When orthorhombic ZrNiSi2(100) in Pmn21, orthorhombic (7.7 Å film) is calculated with DFT (LDA), the density of states within about 0.2 eV of the Fermi level is 0.343 states/eV per atom.

We ran HSE06@PBE on a (001) slab of zirconium germanate (about 11 Å thick, with S for the outermost O) and found that its computed band gap is 2.4 eV.

When a neutral Mg-on-Y antisite in C14 Mg2Y in P63/mmc (36-atom cell) is calculated with DFT (PBEsol), the mean outward shift of the defect site's first shell of neighbours is -0.004 Å and the largest shift of a host atom is 0.047 Å.

When wurtzite zinc sulfide(10-10) (13.0 Å film) is calculated with revPBE+D3, the computed smallest direct gap is 2.599 eV. When bulk ZnS (2H, P63mc) is measured, the band gap is 3.91 eV (2 K, gap at Gamma).

When indium antimonide-I(110) (11.7 Å film) is calculated with DFT (r2SCAN), the electron affinity is 4.0 eV. In the lab, it shows an electron affinity of 4.59 eV (single crystal, (110) face, photoelectric threshold minus gap).

When the (110) surface of CoNiSnSi in P4mm (6.8 Å film) is calculated with DFT (LDA), the surface energy is 1.0 J/m².

We ran HSE06@PBE on a 2D slab of rhombohedral Sb2Se2Te in R3m, rhombohedral (3 layers) and found that its computed smallest direct gap is 0.308 eV.

We ran DFT (PBE) on face-centered cubic platinum(001) (5.9 Å film) and found that its density of states within about 0.2 eV of the Fermi level is 1.852 states/eV per atom.

We ran DFT (PBEsol) on a sheet of W2S3Se (remark: doubtful) and found that its electron affinity is 3.5 eV.

When I incorporated on the Se sublattice (3-fold site) in hexagonal Nb4VSe8 in P63/mmc, hexagonal (1 in 16) is calculated with PET-OMat-S (machine-learned potential), the substitution energy is 0.7 eV.

When a neutral F vacancy defect in matlockite PbFCl (24-atom cell) is calculated with HSE06@PBE, the computed widest gap near the Fermi level is 3.106 eV, the computed gap between filled and empty levels is 0.683 eV, the net spin moment of the cell is 1 μB and the largest spin moment on one atom is 0.070 μB. As measured, undoped PbFCl (P4/nmm) has a band gap of 5.2 eV (single crystal, reflection spectroscopy).

We ran DFT (PBEsol) on Nb2VB3 in I4/mmm and found that its computed band gap is 0.0 eV.

We ran PET-MAD-S 1.6 (machine-learned potential) on trigonal ZrAlN2(10-10) in P-3m1, trigonal (10.4 Å film) and found that its surface energy is 1.9 J/m².

We ran DFT (PBEsol) on a sheet of PtAsBr in P3m1 (1 layer) (remark: doubtful) and found that its ionization energy is 5.4 eV.

We ran optB86b-vdW on orthorhombic tricobalt boride in Pnma, orthorhombic (remark: doubtful: it includes the strain energy of another functional's geometry) and found that its formation energy is -0.2 eV per atom.

When a neutral W vacancy defect (site 2 of 2) in monoclinic Hf3W3C5 in Cm, monoclinic (33-atom cell, from the pure elements) is calculated with r2SCAN+SOC (remark: doubtful: it includes the strain energy of another functional's geometry), the formation energy is 2.8 eV.

We ran rSCAN on a sheet of Li3AuH4O4 in Cm (2 layers) (remark: doubtful) and found that its electron affinity is 3.6 eV.

When Cl substituting for O (site 2 of 2) in In3GaO6 in R3 (1 in 24) is calculated with DFT (PBE), the substitution energy is 3.2 eV.

We ran DFT (PBE) on P incorporated on the Se sublattice (site 2 of 4) in hexagonal TaW3Se8 in P-6m2, hexagonal (12.5% P) (remark: doubtful) and found that its density of states within about 0.4 eV of the Fermi level is 0.381 states/eV per atom.

We ran BLYP on L10 NiCu and found that its formation energy is 0.1 eV per atom.

We ran DFT (PBEsol) on tetragonal NaZnP(100) in P4/nmm, tetragonal (8.0 Å film) and found that its electron affinity is 2.9 eV.

We ran DFT (r2SCAN) on the (110) surface of Pb2SeTe in P4mm (6.3 Å film) and found that its electron affinity is 3.3 eV.

When tetragonal AgCuIn4 in I422, tetragonal is calculated with r2SCAN+D3(BJ), the density of states within about 0.4 eV of the Fermi level is 0.373 states/eV per atom.

When a (100) slab of Mg2Ge3O8 (about 10 Å thick (on the ordered crystal's own axes), with Sn for the outermost Mg) is calculated with DFT (LDA), the ionization energy is 6.4 eV.

When monoclinic CrMnB8(100) in C2/m, monoclinic (8.1 Å film) is calculated with DFT (PBE), the surface energy is 3.8 J/m².

When a neutral Y self-interstitial in rhombohedral yttrium orthoaluminate in R32, rhombohedral (40-atom cell) is calculated with DFT (r2SCAN), the largest shift of a host atom is 1.145 Å.

We ran optB88-vdW on body-centered cubic niobium and found that its density of states within about 0.4 eV of the Fermi level is 1.377 states/eV per atom.

When a sheet of Sb4Se3Te3 in Pm (1 layer) is calculated with MACE-MPA-0+D3(BJ) (machine-learned potential), the formation energy is -0.1 eV per atom.

When Mg substituting for In in ScInN2 in R-3m (under -2% of biaxial strain in the (0001) plane ({111} on the underlying cubic axes), 1 in 7) is calculated with DFT (PBEsol), the lattice constant a is 3.187 Å, the lattice constant c is 15.68 Å, the mean distance from the doped site to its 6 nearest neighbours is 2.276 Å and the change in volume per atom is -0.442 %.

We ran DFT (LDA) on a neutral B self-interstitial in w-boron nitride in P63mc, hexagonal (48-atom cell) and found that its net spin moment of the cell is 1 μB and its largest spin moment on one atom is 0.494 μB.

When a 2D slab of triclinic In2GaSe3 in P1, triclinic (2 layers) is calculated with HSE06@PBE, the computed smallest direct gap is 1.909 eV.

We ran DFT (PBEsol) on a neutral Rb vacancy defect in vacancy-ordered double perovskite rubidium hexachlorostannate (36-atom cell) and found that its net spin moment of the cell is 0.991 μB and its largest spin moment on one atom is 0.034 μB.